Calculated properties

Experimentally, TiO2 (Pbcn) has a = 4.531, b = 5.501, c = 4.906 Å (powder, on the paper's own axes) and a density of 4350 kg/m³ (α-PbO2 type, orthorhombic, theoretical (X-ray) density).
Task: estimate the r²SCAN result for alpha-PbO2-type TiO2.
Answer: unit cell dimension a 4.546 Å, b 5.513 Å, c 4.894 Å, calculated density 4.325 g/cm³, mean nearest-neighbour (NN) spacing 1.869 Å and shortest O nearest-neighbour distance 1.869 Å

Q: What does MGGAC give for Ag9Au (P4/mmm) (remark: doubtful)?
A: The density of states within about 0.2 eV of the Fermi energy is 0.236 states/eV per atom.

Task: estimate the PBEsol result for YGa4N5 (I4/m) (on the lattice of ScGa4N5) (remark: doubtful).
Answer: one-third of the trace of the high-frequency dielectric tensor 8.521 and long-wavelength refractive index n∞ averaged over polarisation directions 2.919

Q: What does PET-OMat-S (machine-learned potential) give for MgHfPd2 (Fm-3m) (+3% biaxial strain in the (111) plane, other dimensions held) (remark: without LO-TO splitting)?
A: The highest optical phonon frequency at Γ is 245 1/cm.

Q: What does HSE06 give for B2 RhAl (Pm-3m) (-2% uniaxial strain along [110])?
A: The average volume per atom is 13 Å^3/atom.

Task: estimate the AM05 result for MgCdTe2 (P-4m2).
Answer: calculated lowest direct band-gap energy E_dir 1.387 eV

Q: What does r²SCAN give for Zr3In2Si (P4/mmm)?
A: The density of states within about 0.2 eV of the Fermi energy is 0.552 states/eV per atom, the Drude ħω_p (rms average over x, y and z) is 4.246 eV, the ħω_p,ab is 5.034 eV, the c-axis unscreened plasma energy is 1.849 eV, the ρ0λ averaged over transport directions is 15.95 10⁻¹⁶ Ω m² and the resistivity–mean free path product in the basal plane is 11.58 10⁻¹⁶ Ω m².

Task: estimate the PBEsol result for Ca2Mg3Pd (R-3m).
Answer: bulk modulus K 42 GPa

Q: What does PBEsol give for Cd3HgZn2Se6 (P3m1)?
A: The formation energy is -0.5 eV atom⁻¹.

Task: estimate the DD-r2SCANH result for ordered In1.5Al0.5S3 (Cm) (+1.2% shear strain between [100] and [010]) (remark: doubtful: the cells may differ in a second way, such as a distortion that only some of them made, so their differences needn't come from the stated change).
Answer: calculated lowest direct band-gap energy E_dir 2.269 eV

Task: estimate the AM05 result for NaAlS2 (R-3m) (remark: doubtful).
Answer: one-third of the trace of the high-frequency dielectric tensor 5.544 and long-wavelength refractive index n∞ averaged over polarisation directions 2.354

Task: estimate the vdW-DF3-opt2 result for Cs3RbPd2Te3Se (P1).
Answer: average volume per atom 36 Å^3/atom